According to r²SCAN+U, Ba₂NiHfO₆ (P-3m1, #164) has a bulk modulus B of 75 GPa.
As measured, HfGa3 (I4/mmm) has a volume of 17.01 Å³/atom (diffraction) and a formation enthalpy of -169.6 kJ/mol, or -0.4394 eV/atom (298 K, direct synthesis calorimetry). According to a learned potential, on a structure that the potential relaxed and DFT didn't, HfGa3 (P63/mmc) has an equilibrium volume V0 from ML force field relaxation only (no DFT relaxation) of 17.16 Å^3/atom, a ΔEf with both energy and relaxation from an ML potential instead of DFT of -0.353 eV per atom and a ML-potential decomposition energy (negative if stable, structure relaxed by the potential and not by DFT) of 103 meV atom⁻¹.
At the r²SCAN level, Hf₃TiC₂N₂ (R-3m, #166) shows a crystallographic density Dx of 11.44 g cm⁻³, an E_hull (compound itself excluded from the hull) of 65 meV atom⁻¹, a cohesive energy per atom of 7.56 eV per atom and an electronic DOS g(EF) of 0.24 per eV per atom.
At the r²SCAN+rVV10, harmonic level, B5AsP4 (I-4) shows a r2SCAN frequency of the lowest optical mode at Γ (negative values denote imaginary frequencies) of 270 1/cm, a highest optical phonon frequency at the Gamma point calculated with r2SCAN without LO/TO splitting of 809 1/cm, a lowest cell-doubling phonon frequency (r2SCAN, negative if imaginary) of 171 1/cm, a largest imaginary phonon frequency (r2SCAN, given as negative, 0 if none) of 0 1/cm, a highest r2SCAN phonon frequency of 812 1/cm and a mean vibrational frequency from the r²SCAN functional of 530 1/cm.
According to r²SCAN+U, MnF₂ (Pca2₁, #29) has an E_hull (compound itself excluded from the hull) of 7 meV atom⁻¹.
At the r²SCAN level, MoO3 (P212121) shows a magnetic moment per atom of 0.0 μB per atom.
According to r²SCAN, Ca₂ThMoO₄(AsO₄)(PO₄) (I4₁md, #109) has a volume of 14 Å^3/atom.
According to r²SCAN, a neutral O vacancy defect (v_O) in Cu₆ZnO₈ (Fm-3m, #225) has a change in total supercell magnetisation on introducing a vacancy of -0.66 Bohr magnetons.
At the r²SCAN+rVV10 level, NaSr₄Ni₆Cd (P-3m1, #164) (remark: the magnetic order is undecided) shows a maximum atomic magnetic moment μ_max of 0.47 Bohr magnetons, a Js of 0.08 T, a spin polarization ratio at the Fermi energy (absolute value) of 25 % and an energy gain of the FM state over the most stable alternative spin configuration of -0.1 meV per magnetic atom.
At the HSE06 level, CuPS (Pnma, #62) shows a theoretical minimum direct energy gap of 0.71 eV.
At the r²SCAN+rVV10 level, a (201)-oriented surface of SbC₂N₂F₅ (Cmcm, #63) shows a surface formation energy of 0.1 J/m2.
According to r²SCAN, a (10-11)-oriented surface of MgNb₂O₆ (P-31m, #162) (remark: perhaps lowered by a distortion) has a surface formation energy of 0.6 J/m2.
At the r²SCAN+rVV10 level, KTi12Sn2Bi4Sb8 (P6/mmm) shows a shear modulus G of 23 GPa and an E of 61 GPa.
According to r²SCAN, BiTh2TaO8 (I-42m) has a magnetic moment per atom of 0.0 μB per atom.
According to r²SCAN, CuZn2AlS4 (Pc) has a bulk modulus B of 82 GPa.
At the r²SCAN level, Co₄Ni₅Pt₉ (Cmmm, #65) shows a volume of 13 Å^3/atom.
At the a fit to the RPA's screening (on r²SCAN's bands) level, BiGeBO₅ (P3₁, #144) shows a screening wavenumber of 1.37 Å⁻¹.
At the r²SCAN+rVV10 level, SnGeO₂F₄ (P-1, #2) shows a volume of 12 Å^3/atom.
According to HSE06, Mg₃WO₆ (P2₁/c, #14) has a volume of 10 Å^3/atom.
At the r²SCAN level, PbCu₄Au₃O₁₂ (Cmmm, #65) shows a bulk modulus B of 165 GPa.
According to r²SCAN, TaW₄Sn (I4/mmm, #139) has a volume of 18 Å^3/atom.
According to r²SCAN, ScMo₃ (P3m1, #156) has a crystallographic density Dx of 7.87 g cm⁻³, an E_hull (compound itself excluded from the hull) of 98 meV atom⁻¹, a cohesive energy per atom of 5.13 eV per atom and an electronic DOS g(EF) of 0.74 per eV per atom.
According to rev-vdW-DF2, Ca₄InO (Cmcm, #63) has a crystallographic density Dx of 3.21 g cm⁻³, an E_hull (compound itself excluded from the hull) of 72 meV atom⁻¹ and an electronic DOS g(EF) of 0.59 per eV per atom.
At the r²SCAN level, Ir₂AgAs₂Cl (I4/mmm, #139) (face: (0 0 1)) shows an area-weighted mean surface energy from the Wulff construction of 0.36 J/m2, a proportion of the equilibrium particle surface occupied by the dominant facet type of 77 %, a flatness of the Wulff polyhedron of 6.88, an elongation of the Wulff shape of 1, a sphericity of the Wulff shape of 0.54 and a ΔEf (5 nm particle) of -0.292 eV per atom.
At the r²SCAN level, SnGe₂Se₆ (I-42d, #122) shows a volume of 30 Å^3/atom.
At the r²SCAN level, CdZn15 (P-6m2) shows a volume of 15 Å^3/atom.
According to HSE06+D3, ordered W₀.₅Mo₀.₅Se₂ (Pmma, #51) has a magnetic moment per atom of 0.0 μB per atom.
According to r²SCAN, a neutral N vacancy defect (v_N) in RbB₄CN₃ (Cmcm, #63) (N-rich chemical potentials) has a defect formation energy of 7.2 eV.
According to r²SCAN, Cu₆PtO₈ (C2/m, #12) has an E_form of -0.7 eV per atom.
At the r²SCAN+rVV10 level, InSbSe2 (R-3m) shows a bulk modulus B of 44 GPa.
According to r²SCAN+rVV10, GaTi₄Ge₂SbO₁₆ (Pmma, #51) has an E_form of -2.6 eV per atom.
At the r²SCAN level, ScInSe₃ (R3c, #161) shows a crystallographic density Dx of 5.25 g cm⁻³, an E_hull (compound itself excluded from the hull) of 60 meV atom⁻¹ and a cohesive energy per atom of 4.07 eV per atom.